Calculated properties

Pr3Si2 (space group P4/mbm) by r2SCAN → V/N 27.2 A^3/atom
BaZn(BO3)F (space group P-6) by r2SCAN's harmonic phonons → band gap shift due to zero-point motion in a fixed cell, with phonons from r2SCAN -559 meV, vibrational correction to Eg at 300 K and fixed lattice constants from r2SCAN lattice dynamics -804 meV
Ti4GeN3 (space group P63/mmc), neutral N vacancy by r2SCAN → vacancy-induced change in total magnetic moment 0.00 μB
InNaS2 (space group I-42d) by r2SCAN → V/N 26.5 A^3/atom [measured: InNaS2 (R-3m): volume 20.76 Å³/atom (diffraction)]
BeGeN2 (space group Pna21), (010) surface by r2SCAN+rVV10 → EA (semi-local DFT) 2.31 eV, ionisation energy I at the semilocal level 6.45 eV
SnHfO3 (space group R-3) by r2SCAN+rVV10 → shear modulus 25 GPa, Young's modulus of elasticity 63 GPa
Sn2CuSr (space group Cmcm) by r2SCAN → calculated density 6.33 g/cm3, energy relative to competing phases -7 meV per atom, cohesive energy 3.52 eV/atom, density of states at the Fermi energy 0.32 per eV per atom
CoNiNd2O6 (space group P2_1/c) by r2SCAN (remark: 4f levels left out) → theoretical band gap 0.45 eV
Fe4Y3GdO12 (space group Pm) by HSE06 → theoretical direct gap Eg^dir 3.64 eV, calculated density 6.18 g/cm3, energy relative to competing phases 9 meV per atom
Ra5Rh14B10 (space group Fmmm), (001) surface by r2SCAN → surface energy σ 0.90 J m⁻²
SnGaLa (space group Cmcm) by r2SCAN+rVV10 (remark: with most of the surface rearranged) → average surface energy γ_avg of the Wulff particle 0.53 J m⁻², fraction of the Wulff shape covered by the predominant {hkl} family 53 %, degree of flatness of the equilibrium particle shape 1.169, crystal elongation from the Wulff construction 1.33, Wadell sphericity of the Wulff polyhedron 0.89, formation energy of a 5 nm nanoparticle -0.419 eV/atom
MnFe8 (space group I4/mmm), (103) surface by r2SCAN → surface energy σ 2.36 J m⁻²